[r²SCAN] Ni3Sn-type ZrNi3, Hf_Zr, 25% Hf-doped: lattice constant a = 5.260 Å, lattice constant c = 4.262 Å, mean distance from the doped site to its 12 nearest neighbours = 2.651 Å, change in volume per atom = -0.461 %
[PBE+D3(BJ)] TiSSe (space group P63mc): lattice constant a = 3.418 Å, lattice constant c = 11.79 Å, density = 4.425 g/cm³, mean distance to the nearest neighbour = 2.452 Å, mean spacing of the layers = 5.895 Å
[GGA-PBEsol] rhombohedral Li2TaSbO6 (space group R-3): lattice constant a = 5.172 Å, lattice constant c = 13.64 Å, density = 6.506 g/cm³, mean distance to the nearest neighbour = 1.968 Å, shortest distance between two atoms = 1.964 Å
[r²SCAN] orthorhombic ordered Sc0.75In0.25N (space group Pmmm), C_N (site 3 of 5), 1-in-16 replacement: lattice constant a = 3.217 Å, lattice constant b = 4.584 Å, lattice constant c = 12.88 Å, mean distance from the doped site to its 6 nearest neighbours = 2.312 Å, change in volume per atom = 0.723 %
[r²SCAN] rocksalt PbSe (space group Fm-3m): lattice constant a = 6.182 Å, density = 8.046 g/cm³, mean distance to the nearest neighbour = 3.091 Å, mean distance from Se to its 6 nearest neighbours = 3.091 Å [experiment: a = 6.15 Å (300 K), density 8.274 g/cm³ (NaCl type, 300 K)]
[LDA] intermetallic AuAgSn2, (10-10) film, thickness ≈ 7 Å: lattice constant a = 4.292 Å, lattice constant b = 5.486 Å, mean distance to the nearest neighbour = 2.734 Å, height between the outermost atoms = 5.658 Å
[r²SCAN] rhombohedral InGa2AlAs4 (indium gallium aluminum arsenide) (space group R3m), Ru_Ga (site 1 of 4), 1-in-12 replacement: lattice constant a = 4.088 Å, lattice constant c = 80.04 Å, mean distance from the doped site to its 4 nearest neighbours = 2.392 Å, change in volume per atom = -0.189 %
[GGA-PBEsol] rhombohedral intermetallic SrCu2Ga (space group R-3m): lattice constant a = 4.234 Å, lattice constant c = 15.84 Å, density = 5.762 g/cm³, mean distance to the nearest neighbour = 2.602 Å, shortest distance between two atoms = 2.470 Å [experiment: a = 4.271, c = 15.925 Å (diffraction)]
[GGA-PBE] Ga2AlAs2Sb (space group Cm): lattice constant a = 15.49 Å, lattice constant b = 4.166 Å, lattice constant c = 9.925 Å
[GGA-PBE] MnPdAs (space group P31m): lattice constant a = 6.662 Å, lattice constant c = 3.753 Å
[GGA-PBEsol] CrSi2-type TaGe2: lattice constant a = 4.944 Å, lattice constant c = 6.739 Å, density = 11.39 g/cm³, mean distance to the nearest neighbour = 2.655 Å, shortest distance between two atoms = 2.649 Å [experiment: a = 4.95, c = 6.74 Å (hexagonal), density 11.28 g/cm³ (CrSi2 type, pycnometric)]
[GGA-PBEsol] rhombohedral HgGeSb2 (space group R3m), Si_Sb (next to 3 Ge and 1 Hg), 12.5% Si-doped: lattice constant a = 4.333 Å, lattice constant c = 22.14 Å, mean distance from the doped site to its 4 nearest neighbours = 2.504 Å, change in volume per atom = -5.204 %
[GGA-PBEsol] In2BAlN4 (space group I-4), Zn substituting for In (site 2 of 2), 1 in 10: lattice constant a = 4.548 Å, lattice constant c = 8.484 Å, mean distance from the doped site to its 4 nearest neighbours = 2.106 Å, change in volume per atom = -1.227 %
[PBE+D3(BJ)] orthorhombic SbSI (space group Pnma), Br_I, 1-in-8 replacement: lattice constant a = 8.416 Å, lattice constant b = 4.040 Å, lattice constant c = 10.06 Å, mean distance from the doped site to its 2 nearest neighbours = 2.949 Å, change in volume per atom = -1.029 %
[GGA-PBEsol] rhombohedral PbSnSTe (space group R3m): lattice constant a = 4.306 Å, lattice constant c = 21.21 Å
[GGA-PBEsol] cubic ordered Ge2.5Si0.5N4 (space group F-43m), S_N (next to 4 Ge), 1-in-16 replacement: lattice constant a = 8.294 Å, mean distance from the doped site to its 4 nearest neighbours = 2.299 Å, change in volume per atom = 4.683 %
[GGA-PBE] tetragonal LaC2 (space group I4/mmm): lattice constant a = 3.951 Å, lattice constant c = 6.573 Å, density = 5.275 g/cm³, mean distance to the nearest neighbour = 1.744 Å, shortest distance between two atoms = 1.298 Å [experiment: a = 3.94, c = 6.572 Å (body-centred tetragonal), density 5.29 g/cm³ (tetragonal, 298 K)]
[GGA-PBE] layered LiNbO2, +1% biaxial strain in the (0001) plane: lattice constant a = 2.948 Å, lattice constant c = 10.49 Å [experiment: unstrained LiNbO2 (hexagonal, P63/mmc): a = 2.906, c = 10.447 Å (X-ray powder diffraction)]
[GGA-PBE] tetragonal intermetallic MoCoNiCu (space group I-4m2): lattice constant a = 3.589 Å, lattice constant c = 7.515 Å, density = 9.505 g/cm³, mean distance to the nearest neighbour = 2.538 Å, shortest distance between two atoms = 2.538 Å
[r²SCAN] rhombohedral CoNiSi4 (cobalt nickel silicide) (space group R-3m): lattice constant a = 3.767 Å, lattice constant c = 18.50 Å, density = 5.039 g/cm³, mean distance to the nearest neighbour = 2.290 Å, shortest distance between two atoms = 2.275 Å
[r²SCAN] monoclinic In5AlP2As4 (space group Pm): lattice constant a = 7.313 Å, lattice constant b = 4.211 Å, lattice constant c = 10.33 Å
[GGA-PBEsol] monoclinic MgZn5O6 (magnesium zinc oxide) (space group Cm), Ga_Zn (site 4 of 5), 1-in-15 replacement: lattice constant a = 11.84 Å, lattice constant b = 3.248 Å, lattice constant c = 7.660 Å, mean distance from the doped site to its 4 nearest neighbours = 1.883 Å, change in volume per atom = 0.690 %
[GGA-PBE] trigonal intermetallic LiAg2 (space group P-3m1), Cd_Li, 1-in-9 replacement: lattice constant a = 2.933 Å, lattice constant c = 6.941 Å, mean distance from the doped site to its 12 nearest neighbours = 2.893 Å, change in volume per atom = 1.404 %
[GGA-PBE] α-CdSO4 (space group Pmn21): lattice constant a = 6.588 Å, lattice constant b = 4.857 Å, lattice constant c = 4.888 Å, density = 4.426 g/cm³, mean distance to the nearest neighbour = 1.622 Å, mean distance from S to its 4 nearest neighbours = 1.494 Å [experiment: a = 6.558, b = 4.698, c = 4.719 Å (diffraction, on the paper's own axes), density 4.69 g/cm³ (rhombic)]